DFT results

Ir3V [P6_3/mmc, #194] by PET-OMat-S (machine-learned potential) → V/N 14.1 A^3/atom; vs expt.: Ir3V (Pm-3m): volume 13.83 Å³/atom (diffraction)